crystal, symmetry, system, theory, remark, result, lab value
cubic GeTiO3, -, -, SCAN, -, ΔEf -2.2 eV atom⁻¹, -
monoclinic YNbPtZn, Pm, (001) in-plane biaxial strain of +1%, DFT (PBE), -, mean density of states in a window of roughly ±0.2 eV centred on EF 0.873 states/eV per atom; Fermi-surface average of vF 2.634 10⁵ m/s; energy difference ΔE with respect to the unstrained lattice 1.340 meV atom⁻¹; mean biaxial stress (tension positive) 1.144 GPa, -
tetragonal Li3PS4, I-42m, -2% [110] uniaxial strain, HSE06@PBE, -, theoretical band gap 4.0 eV, -
cubic SrTiO3, -, +0.5% [111] uniaxial strain, DFT-LDA, without LO-TO splitting, highest optical phonon frequency at Γ 557 cm-1, "unstrained SrTiO3 (cubic perovskite, Pm-3m): highest zone-centre phonon 546 cm⁻¹ (earlier experimental reports)"
tetragonal Be2RuPt, P4/mmm, at a pressure of 2 GPa, r2SCAN+rVV10, -, theoretical band gap 0.0 eV, -
orthorhombic InB3N3Sb, Pmm2, -, vdW-DF-C09, -, atomic volume 19 Å3/atom, -
rhombohedral AsSbSTe2, R3m, -, r2SCAN+rVV10, -, atomic volume 27 Å3/atom, -
cubic CsPbBr3, Pm-3m, -, DFT (PBE), -, mh* (harmonic average over directions) 0.179 m_e, "CsPbBr3 (Pnma): hole mass 0.24 m_e (single crystal, angle-resolved photoelectron spectroscopy)"
Hf2CoNiSi2, R3m, +0.5% uniaxial strain along [0001], PET-OMat-S (machine-learned potential), -, atomic volume 16 Å3/atom, -
rutile SnO2, P42/mnm, (001) in-plane biaxial strain of +1%, DFT (PBE), -, me* 0.16 m_e, unstrained SnO2 (P42/mnm): electron mass 0.3 m_e (density-of-states)
tetragonal TiRuIrAl, P4mm, (110) in-plane biaxial strain of +1.2%, DFT (r2SCAN), -, lowest optical phonon frequency at Γ (imaginary shown as negative) 134.4 cm-1, -
tetragonal YAl4N5, I4/m, -, DFT (PBE), -, theoretical band gap 2.5 eV, -
trigonal In8Te2Se3S3, P3m1, -, r2SCAN+rVV10, -, ΔEf -0.6 eV atom⁻¹, -
trigonal Ga3AlN4, P3m1, (0001) in-plane biaxial strain of +1%, GFN1-xTB (tight binding), without LO-TO splitting, highest optical phonon frequency at Γ 517 cm-1, -
orthorhombic KScZr2O6, Amm2, -, MACE-MPA-0+D3(BJ) (machine-learned potential), -, Voigt–Reuss–Hill shear modulus 48.97 GPa; E_Hill 130.4 GPa; Poisson's ratio (Hill) 0.332; longitudinal sound velocity vl (polycrystalline) 6.839 km s⁻¹; aggregate shear-wave velocity VS 3.431 km s⁻¹; ΘD (elastic) 470.1 K, -
InGaSSe, -, isolated sheet, hybrid DFT (HSE06), -, theoretical lowest direct band-gap energy E_dir 2.212 eV, -